First-principles data

At the r2SCAN level, GeSiO4 (Cmmm) shows a volume per atom of 8.5 A^3/atom.
According to HISS, Ra4SO3 (C2/m) has a volume per atom of 27.1 A^3/atom.
At the HSE06 level, HgNa2SiSe4 (I-42m) shows a lowest zone-centre optic mode frequency (negative when imaginary) of 35.67 cm-1.
According to OFR2, InAuNiPd (Pmmm) ((001) biaxial strain, ε = -2%) (remark: doubtful) has an average vF of 4.172 10⁵ m/s.
At the revTPSS level, MgLiN (P42/mmc) shows a ΔHf of -0.54 eV per atom.
According to PBEsol, WGeO4 (I41md) (remark: doubtful: the cell and its end members may not have kept one structure) has a mixing energy relative to GeO2 and WO2 in the P42/mnm structure of 110.2 meV/atom.
At the vdW-DF-cx level, AlGaHf (P4/nmm) shows a ΔHf of -0.42 eV per atom.
According to HSE06, InTeS (Cmcm) (at 3 GPa) has a lowest zone-centre optic mode frequency (negative when imaginary) of -28.68 cm-1.
According to LDA, MgLiRbS2 (I-4m2) has a hole effective mass mh* harmonically averaged over directions of 1.341 m_0.
At the HSE06 level, CuLuOS (R-3m) shows a calculated min. direct gap of 2.675 eV and a hole effective mass mh* harmonically averaged over directions of 0.735 m_0.
According to vdW-DF3-opt1, Cd3Mg2SeTe4 (R3m) (remark: doubtful: it includes the strain energy of another functional's geometry) has a ΔHf of -0.61 eV per atom.
At the HSE06 level, Ba2Ca8ZnCd (I4/mmm) shows a calculated band gap of 0.00 eV.
According to HSE06, La6Sb2Bi3As (C2) has a ΔHf of -1.45 eV per atom.
According to EAM (force field), AgPt7 (Fm-3m) has a lowest zone-centre optic mode frequency (negative when imaginary) of 68.96 cm-1.
At the HSE06 level, RuLaBa2O6 (R-3) (uniaxial [0001] strain of +1%) (remark: not the ground state) shows a calculated band gap of 2.24 eV.
According to LDA, Ni2ZrSi2 (I4/mmm) ((001) biaxial strain, ε = +2.4%) has a volume per atom of 13.5 A^3/atom. Experimentally, unstrained Ni2ZrSi2 (I4/mmm) has a volume of 13.61 Å³/atom (diffraction).